Computed values

| crystal | symmetry | functional | remark | atomic volume [Å^3/atom] | experiment |
|---|---|---|---|---|---|
| Al$_{2}$V$_{3}$MnB$_{4}$ | Cm, monoclinic | GGA-PBEsol | - | 9.7 | - |
| BiSeCl | Pnma, orthorhombic | GGA-PBE | doubtful: this method may have relaxed the cell to another structure than the given one | 34.8 | - |
| AuW$_{3}$ | Fm-3m, cubic | AM05 | - | 16.0 | - |
| In$_{2}$PAs | R3m, rhombohedral | GGA-PBEsol | - | 26.8 | - |
| zinc-blende CdS | - | GGA-PBE | - | 26.2 | volume 24.81 Å³/atom (diffraction) |
| cuprite (Cu$_{2}$O) | - | r²SCAN | - | 12.8 | volume 12.96 Å³/atom (diffraction) |
| Zn$_{3}$CdS$_{3}$Se | Cm, monoclinic | BLYP+D3 | - | 22.3 | - |
| rock-salt BaO | - | MACE-MPA-0 (machine-learned potential) | - | 21.8 | - |
| TaN | P-62m | GGA-PBE | - | 11.5 | volume 11.34 Å³/atom (diffraction) |
| PtPdZn2 | Pmmm | GGA-PBEsol | - | 13.8 | - |
| rutile ZnF$_{2}$ | - | GGA-PBEsol | - | 11.6 | volume 11.55 Å³/atom (diffraction) |
| Sn$_{3}$Ge$_{5}$ | Cm, monoclinic | GGA-PBE | - | 28.5 | - |
| NiPt$_{2}$ | P-3m1, trigonal | EAM (force field) | - | 13.6 | - |
| SnS$_{2}$ | Fd-3m, cubic | r²SCAN | - | 23.7 | - |
| AgLaO$_{2}$ | R-3m, rhombohedral | GGA-PBEsol | - | 19.0 | - |
| Cu$_{2}$SrSb$_{2}$ | P4/nmm, tetragonal | PET-OMAD-S (machine-learned potential) | - | 21.7 | - |
| GeBi$_{2}$Te$_{4}$ | R3m, rhombohedral | DFT-LDA | - | 31.0 | GeBi2Te4 (R-3m): volume 29.61 Å³/atom (diffraction) |
| Sn$_{2}$ZrGeO$_{8}$ | I-4, tetragonal | GGA-PBE | - | 11.3 | - |
| NaKTe | Pnma, orthorhombic | r²SCAN | - | 33.9 | volume 33.78 Å³/atom (diffraction) |
| AlIn$_{2}$PAs$_{2}$ | Cm, monoclinic | GGA-PBEsol | - | 25.3 | - |
| PbGeSi | Cm, monoclinic | DFT-LDA | - | 26.7 | - |
| Sn$_{2}$Zn$_{2}$Sb$_{3}$P | P1, triclinic | GGA-PBEsol | - | 28.6 | - |
| HfB$_{2}$ | Cmmm, orthorhombic | GGA-PBE | - | 10.0 | HfB2 (P6/mmm): volume 9.90 Å³/atom (diffraction) |
| AuPd | R-3m, rhombohedral | PET-OMAD-S (machine-learned potential) | - | 15.7 | - |
| InTi$_{3}$N | Pm-3m, cubic | SevenNet-l3i5 (machine-learned potential) | - | 14.8 | - |
| MnP-type ZrTe | - | GGA-PBE | - | 24.8 | volume 24.20 Å³/atom (293 K, diffraction) |
| Zr$_{3}$AuCu$_{2}$Cs$_{3}$N$_{6}$ | C222, orthorhombic | MACE-MPA-0 (machine-learned potential) | - | 21.1 | - |
| ScSiGeNbO$_{8}$ | I-4m2, tetragonal | MACE-MPA-0+D3(BJ) (machine-learned potential) | - | 11.1 | - |
| Zn$_{8}$Se$_{3}$STe$_{4}$ | I-4m2, tetragonal | GGA-PBEsol | - | 24.7 | - |
| Be$_{2}$MgN$_{2}$ | P-3m1, trigonal | PET-OMAD-S (machine-learned potential) | - | 7.6 | volume 7.70 Å³/atom (diffraction) |
| SnLiSb | Cmc2$_{1}$, orthorhombic | GGA-PBEsol | - | 24.4 | - |
| zinc-blende CdSe | F-43m, cubic | GGA-PBE | - | 29.8 | CdSe (P63mc): volume 28.05 Å³/atom (diffraction) |